First-principles data

DFT-PBEsol gives orthorhombic ordered AuTe0.5Se0.5 in Cmc21, orthorhombic a vt (polycrystal) of 1.034 km/s and an elastic Debye temperature θD of 119.8 K.
DFT-PBEsol predicts that orthorhombic ordered GaP0.8As0.2 in Imm2, orthorhombic has a vL (polycrystal) of 5.819 km/s, a vt (polycrystal) of 3.402 km/s and an elastic Debye temperature θD of 410.0 K.
DFT (LDA) predicts that tetragonal In2Ni4Ir2BC in I4/mmm, tetragonal has an average DOS within approximately ±0.4 eV of the Fermi level of 0.504 states/eV per atom and an energy of mixing ΔE_mix (reference states: IrNi2InB and IrNi2InC, both in space group P4/mmm) of -0.623 meV per atom.
DFT (LDA) predicts that tetragonal aluminum nickel phosphide (AlNiP) in P4/nmm, tetragonal has an average DOS within approximately ±0.2 eV of the Fermi level of 0.141 states/eV per atom.
SG4 predicts that orthorhombic intermetallic MgRuGa in Pmmm, orthorhombic (remark: without LO-TO splitting) has a highest Γ-point phonon frequency of 323 cm-1.
In the lab, Ga2CdO4 (Fd-3m) shows a density of 6.62 g/cm³ (spinel, X-ray density) and a = 8.59 Å (powder, diffraction). DFT (r2SCAN) predicts that spinel Ga2CdO4 has a D_calc of 6.505 g/cm3, a mean distance to the closest neighbouring atom of 2.033 Å, a lattice constant a of 8.640 Å and a mean Cd–neighbor distance (4 nearest neighbors) of 2.143 Å.
DFT-PBEsol gives hexagonal niobium palladium sulfide (NbPdS2) in P-6m2, hexagonal a cell volume per atom of 17 Å^3/atom.
optB88-vdW gives tetragonal intermetallic HfTiMoZn in P4mm, tetragonal a cell volume per atom of 17 Å^3/atom.
rVV10 gives rhombohedral rubidium silver rhodium fluoride (RbAg2RhF6) in R-3, rhombohedral (remark: doubtful: it includes the strain energy of another functional's geometry) an E_f of -1.7 eV atom⁻¹.
PET-OMAD-S (machine-learned potential) gives rhombohedral AlInPAs in R3m, rhombohedral (at 3 gigapascals) a cell volume per atom of 23 Å^3/atom.
SCAN predicts that trigonal SnHfS2Te2 in P3m1, trigonal (+3% strain along [11-20], no Poisson relaxation) has an average DOS within approximately ±0.2 eV of the Fermi level of 0.174 states/eV per atom.
DFT (LDA) predicts that tetragonal sodium zinc gallium oxide (NaZn2GaO4) in I-42m, tetragonal (-1% isotropic strain within the (110) plane) has a computed band gap Eg of 1.7 eV.
DFT-PBEsol predicts that double perovskite NbScBa2O6 in Fm-3m, cubic has a mean high-frequency relative permittivity of 5.245, a n∞ (orientational average) of 2.290 and a linear birefringence (e-ray index minus o-ray index) of 0.000.
AFQMC predicts that cubic perovskite RbZnF3 in Pm-3m has a bulk elastic modulus of 86 GPa.
hybrid DFT (HSE06) predicts that monoclinic SnCdAsSb in Cc, monoclinic (remark: doubtful: it includes the strain energy of another functional's geometry) has an E_f of -0.1 eV atom⁻¹.
r²SCAN+D3(BJ)-ATM gives trigonal Th2NAsO in P3m1, trigonal (+0.5% isotropic strain within the (0001) plane) a lowest optical phonon frequency at Γ (imaginary shown as negative) of 91.63 cm-1, a mean high-frequency relative permittivity of 8.603 and a n∞ (orientational average) of 2.933.
MS1 predicts that Pb3ZnSTe3 in Amm2 has a cell volume per atom of 32 Å^3/atom.
PET-MAD-S 1.6 (machine-learned potential) predicts that monoclinic intermetallic Ag4AuSn in C2, monoclinic (-3.6% uniaxial deformation along [001]) (remark: without LO-TO splitting) has a highest Γ-point phonon frequency of 164 cm-1.
vdW-DF-C09 predicts that rutile VO2 in P42/mnm has an average DOS within approximately ±0.2 eV of the Fermi level of 0.508 states/eV per atom, a spin polarization near EF of 90.83 % and a largest local spin magnetic moment μ_spin of 1.009 μ_B.
DFT (r2SCAN) predicts that rhombohedral GaAl3InCuO8 in R3m, rhombohedral (-1% isotropic strain within the (0001) plane) has a lowest optical phonon frequency at Γ (imaginary shown as negative) of 90.80 cm-1.
SevenNet-l3i5 (machine-learned potential) predicts that tetragonal intermetallic LaZn3In in I4mm, tetragonal (remark: without LO-TO splitting) has a highest Γ-point phonon frequency of 177 cm-1.
DFT-PBEsol gives rhombohedral Ba3SiSe4O in R3m, rhombohedral an E_f of -1.8 eV atom⁻¹.
hybrid DFT (HSE06) gives monoclinic manganese iron gold carbide (MnFeAuC) in P2/m, monoclinic (remark: doubtful) a cell volume per atom of 13 Å^3/atom.
PET-OMat-S (machine-learned potential) gives TaTi2W3 in P4/mmm a bulk elastic modulus of 194 GPa.
hybrid DFT (HSE06) predicts that rhombohedral strontium calcium tin sulfide (Sr3Ca3SnS8) in R-3m, rhombohedral has a computed minimum vertical band gap of 2.107 eV.
optB86b-vdW gives rhombohedral Si3Te4 in R-3m, rhombohedral (remark: doubtful: it includes the strain energy of another functional's geometry) an E_f of 0.1 eV atom⁻¹.
DFT (r2SCAN) predicts that BiSbNb2O8 in P-1 has a D_calc of 6.426 g/cm3, a mean distance to the closest neighbouring atom of 1.937 Å, a lattice constant a of 5.520 Å, a lattice constant b of 7.659 Å, a unit-cell edge length c of 8.085 Å and a mean Bi–neighbor distance (6 nearest neighbors) of 2.412 Å.
SevenNet-l3i5 (machine-learned potential) gives InAl4Sb4P in Cm a bulk elastic modulus of 49 GPa.
DFT (r2SCAN) predicts that monoclinic Cd2MgAsClI2 in Pm, monoclinic has a static dielectric constant ε0 of 8.
DFT-PBEsol predicts that rhombohedral sodium indium oxide (NaInO2) in R3m, rhombohedral has an E_f of -1.7 eV atom⁻¹.
DFT (r2SCAN) predicts that trigonal hafnium zirconium molybdenum telluride (HfZrMoTe6) in P3m1, trigonal (remark: doubtful: it includes the strain energy of another functional's geometry) has an E_f of -0.7 eV atom⁻¹.
hybrid DFT (HSE06) predicts that Sr4ZnAl in P4/mmm has a computed band gap Eg of 0.0 eV.